We ran HSE06 on ZrZn (P4/mmm) and found that its D(E) averaged from about 0.2 eV below to about 0.2 eV above E$_F$ is 0.179 states/eV per atom.
We ran rev-vdW-DF2 on LaY$_4$ (I4/m, #87) and found that its D(E) averaged from about 0.2 eV below to about 0.2 eV above E$_F$ is 1.557 states/eV per atom.
When WNiB (Cmcm, #63) is calculated with r²SCAN+rVV10, the D(E) averaged from about 0.2 eV below to about 0.2 eV above E$_F$ is 0.474 states/eV per atom.
We ran r²SCAN on PtCoSi (P4/nmm, #129) and found that its D(E) averaged from about 0.2 eV below to about 0.2 eV above E$_F$ is 0.691 states/eV per atom, its intraband plasma frequency ω$_p$ (isotropic average) is 3.918 eV, its in-plane Drude plasma frequency is 3.797 eV, its intraband plasma energy for polarisation parallel to the c axis is 4.149 eV, its product of resistivity and electron mean free path, averaged over directions is 11.98 10⁻¹⁶ Ω m² and its ab-plane ρ × λ is 12.72 10⁻¹⁶ Ω m².
When MoRhP (P$\bar{6}$2m, #189) is calculated with LDA, the D(E) averaged from about 0.2 eV below to about 0.2 eV above E$_F$ is 0.464 states/eV per atom.
We ran PBEsol+SOC on FeNi2Te4 (C2/m) (+3% biaxial strain in the (001) plane) and found that its D(E) averaged from about 0.2 eV below to about 0.2 eV above E$_F$ is 0.874 states/eV per atom.
When Sc$_3$Se$_2$S$_2$ (C2/m, #12) (+3% biaxial strain in the (001) plane, other dimensions held) is calculated with AM05, the D(E) averaged from about 0.2 eV below to about 0.2 eV above E$_F$ is 0.336 states/eV per atom.
When TiGaAl (P4/nmm, #129) (on the lattice of HfGaAl) is calculated with LAK, the D(E) averaged from about 0.2 eV below to about 0.2 eV above E$_F$ is 0.531 states/eV per atom.
We ran PBEsol on VAu$_2$ (Immm, #71) (remark: not the ground state) and found that its D(E) averaged from about 0.2 eV below to about 0.2 eV above E$_F$ is 1.098 states/eV per atom, its Fermi-surface average of v$_F$ is 2.166 10⁵ m/s, its spin polarisation of the electronic states near the Fermi level is 70.68 %, its G$_{VRH}$ is 45.11 GPa, its VRH-averaged elastic modulus E is 124.4 GPa and its largest atomic spin magnetic moment is 1.537 μ_B.
When HfCuSn (P63mc) (+2% uniaxial strain along [1-100]) is calculated with r²SCAN+SOC, the D(E) averaged from about 0.2 eV below to about 0.2 eV above E$_F$ is 0.344 states/eV per atom.
When LiPtAl$_2$ (Fm$\bar{3}$m, #225) is calculated with r²SCAN, the D(E) averaged from about 0.2 eV below to about 0.2 eV above E$_F$ is 0.231 states/eV per atom, the Fermi-surface average of v$_F$ is 10.40 10⁵ m/s, the intraband plasma frequency ω$_p$ (isotropic average) is 7.159 eV and the product of resistivity and electron mean free path, averaged over directions is 10.69 10⁻¹⁶ Ω m².
We ran LDA on Ti$_2$RuNiAl$_2$ (P$\bar{6}$m2, #187) and found that its D(E) averaged from about 0.2 eV below to about 0.2 eV above E$_F$ is 0.755 states/eV per atom.
When Lu$_4$CS$_3$ (I4/mmm, #139) is calculated with HSE06, the D(E) averaged from about 0.2 eV below to about 0.2 eV above E$_F$ is 0.231 states/eV per atom.
We ran rSCAN on MgTiPd$_2$ (Fm$\bar{3}$m, #225) (on the lattice of MgHfPd2) and found that its D(E) averaged from about 0.2 eV below to about 0.2 eV above E$_F$ is 0.831 states/eV per atom and its Fermi-surface average of v$_F$ is 3.982 10⁵ m/s.
When NiCu2Pt (P4/mmm) is calculated with LDA, the D(E) averaged from about 0.2 eV below to about 0.2 eV above E$_F$ is 1.224 states/eV per atom and the Fermi-surface average of v$_F$ is 2.775 10⁵ m/s.
When TiAg2Al (Fm-3m) is calculated with WC, the D(E) averaged from about 0.2 eV below to about 0.2 eV above E$_F$ is 0.564 states/eV per atom and the Fermi-surface average of v$_F$ is 3.993 10⁵ m/s.
When LiBeP (P63/mmc) is calculated with HSE06, the D(E) averaged from about 0.2 eV below to about 0.2 eV above E$_F$ is 0.037 states/eV per atom.
We ran PBEsol on PtCuAl$_2$ (Fm$\bar{3}$m, #225) and found that its D(E) averaged from about 0.2 eV below to about 0.2 eV above E$_F$ is 0.215 states/eV per atom, its Fermi-surface average of v$_F$ is 11.47 10⁵ m/s, its G$_{VRH}$ is 38.19 GPa, its VRH-averaged elastic modulus E is 106.6 GPa, its stiffness matrix element C11 is 178.5 GPa and its stiffness matrix element C12 is 165.2 GPa.
We ran rMS-RPBEl on NiAgIn$_4$ (P4/mmm, #123) and found that its D(E) averaged from about 0.2 eV below to about 0.2 eV above E$_F$ is 0.363 states/eV per atom.
When Ge$_2$SSe$_2$Te (P3m1, #156) is calculated with rVV10, the D(E) averaged from about 0.2 eV below to about 0.2 eV above E$_F$ is 0.454 states/eV per atom.
When MgSrCu$_2$ (P6$_3$/mmc, #194) (on the lattice of MgLaCu2) is calculated with r²SCAN, the D(E) averaged from about 0.2 eV below to about 0.2 eV above E$_F$ is 0.444 states/eV per atom.
We ran mBEEF on VFe$_3$Se$_4$ (P$\bar{4}$3m, #215) (remark: doubtful) and found that its D(E) averaged from about 0.2 eV below to about 0.2 eV above E$_F$ is 0.338 states/eV per atom, its spin polarisation of the electronic states near the Fermi level is -100 % and its largest atomic spin magnetic moment is 3.298 μ_B.
When HfGeN$_2$O (I4mm, #107) (on the lattice of HfZrN2O) is calculated with PBEsol, the D(E) averaged from about 0.2 eV below to about 0.2 eV above E$_F$ is 0.068 states/eV per atom.
When VSnS2Se2 (P-3m1) is calculated with rVV10+SOC, the D(E) averaged from about 0.2 eV below to about 0.2 eV above E$_F$ is 0.328 states/eV per atom, the largest atomic spin magnetic moment is 1.218 μ_B and the maximum absolute local orbital moment is 0.017 μ_B.
We ran PBEsol on MgRuGa (I4mm, #107) and found that its D(E) averaged from about 0.2 eV below to about 0.2 eV above E$_F$ is 0.503 states/eV per atom, its Fermi-surface average of v$_F$ is 4.031 10⁵ m/s, its G$_{VRH}$ is 61.88 GPa, its VRH-averaged elastic modulus E is 152.5 GPa, its stiffness matrix element C11 is 194.7 GPa and its stiffness matrix element C12 is 93.59 GPa.
When Hf2Ta3N4 (P-3m1) is calculated with PBEsol, the D(E) averaged from about 0.2 eV below to about 0.2 eV above E$_F$ is 0.336 states/eV per atom, the G$_{VRH}$ is 126.4 GPa, the VRH-averaged elastic modulus E is 332.7 GPa, the stiffness matrix element C11 is 489.0 GPa, the stiffness matrix element C12 is 195.8 GPa and the stiffness matrix element C13 is 217.3 GPa.
We ran MS-PBEl on ScTaP (P4/nmm, #129) and found that its D(E) averaged from about 0.2 eV below to about 0.2 eV above E$_F$ is 0.490 states/eV per atom.
When AlB2-type chromium diboride is calculated with PBEsol, the D(E) averaged from about 0.2 eV below to about 0.2 eV above E$_F$ is 0.862 states/eV per atom, the Fermi-surface average of v$_F$ is 2.708 10⁵ m/s, the spin polarisation of the electronic states near the Fermi level is 56.24 % and the largest atomic spin magnetic moment is 0.544 μ_B. In the lab, CrB2 (P6/mmm) shows an ordered moment of 0.5 μB (hexagonal C32 (AlB2-type), single crystal, for Cr, neutron scattering).
When Zr$_2$Cd$_3$ (P4/nmm, #129) (on the lattice of Zr2Au3) is calculated with HSE12s, the D(E) averaged from about 0.2 eV below to about 0.2 eV above E$_F$ is 0.886 states/eV per atom.
When Ag$_3$SeF$_2$ (Immm, #71) is calculated with r²SCAN+SOC, the D(E) averaged from about 0.2 eV below to about 0.2 eV above E$_F$ is 0.248 states/eV per atom.
We ran HSE06 on Sr2AgZn (Amm2) and found that its D(E) averaged from about 0.2 eV below to about 0.2 eV above E$_F$ is 0.628 states/eV per atom, its Fermi-surface average of v$_F$ is 4.882 10⁵ m/s, its G$_{VRH}$ is 9.59 GPa, its VRH-averaged elastic modulus E is 25.46 GPa, its Poisson's ratio (Hill) is 0.328 and its longitudinal sound velocity v$_l$ (polycrystalline) is 2.915 km/s.
We ran PBEsol+SOC on LaPt$_2$Mg$_2$ (P4/mmm, #123) and found that its D(E) averaged from about 0.2 eV below to about 0.2 eV above E$_F$ is 0.524 states/eV per atom.